DFT (PBE) gives Zr3C (space group P6322) an E_form of -0.42 eV per atom.
LAK gives Ti2Nb2VN5 (space group I4mm) a density of electronic states g(E) within roughly 0.2 eV on either side of the Fermi level of 0.484 states/eV per atom.
DFT (PBE) gives Ruddlesden–Popper Ba₃Zr₂O₇ an a-axis length of 4.228 Å, a c-axis length of 21.93 Å, a ρ_calc of 5.984 g cm⁻³ and an average nearest-neighbor distance of 2.274 Å.
DFT (PBE) gives Fe₅Cu₃ (space group I4/mmm) a ρ_calc of 8.217 g cm⁻³, an average nearest-neighbor distance of 2.542 Å, an a-axis length of 5.084 Å, a c-axis length of 7.348 Å and a mean Fe-site bond distance (CN = 12) of 2.561 Å.
DFT (PBE) predicts that MgSnO3 (space group C2/m) (on the lattice of CdSnO3) has a me* of 0.24 m₀.
r2SCAN meta-GGA predicts that Ba₃Ti₂ZrO₉ (space group Cmmm) (-1.6% (001) biaxial strain) has an a-axis length of 5.649 Å, a lattice parameter b of 16.94 Å, a c-axis length of 4.133 Å, a ρ_calc of 6.237 g cm⁻³, an average nearest-neighbor distance of 2.141 Å and a shortest Ti–X distance (X in the first shell) of 1.934 Å.
DFT (PBEsol) gives CsCl-type CsBr (space group Pm-3m) a volume of 38.1 Å3/atom.
DFT (PBEsol) predicts that ordered Hf₀.₂₅Ti₀.₇₅O₂ (space group P2/m) (-1.5% (001) biaxial strain) has a volume of 10.7 Å3/atom.
PBE+D3(BJ) predicts that 3R-TaS2 (space group R3m) has a calculated E_gap of 0.00 eV.
DFT (PBEsol) gives BaNa₂S₂ (space group P-3m1) a directional harmonic mean hole mass ⟨1/mh*⟩⁻¹ of 0.959 m₀, an arithmetic mean of the Voigt and Reuss shear moduli of 21.23 GPa, an isotropic Young's modulus in the Voigt–Reuss–Hill (VRH) scheme of 53.45 GPa, an elastic tensor component C11 of 64.39 GPa and an elastic tensor component C12 of 22.57 GPa.
Experiment gives GaSe (P-6m2) a volume of 24.14 Å³/atom (diffraction). CHGNet 0.3.0+D3(BJ) (machine-learned potential) predicts that gallium selenide (GaSe) (space group P-6m2) has a volume of 23.8 Å3/atom.
mBJ predicts that ordered Sn₀.₅Ge₀.₅O₂ (space group Pmn2₁) (uniaxial strain ε = +2% along [100]) has a me* of 0.26 m₀.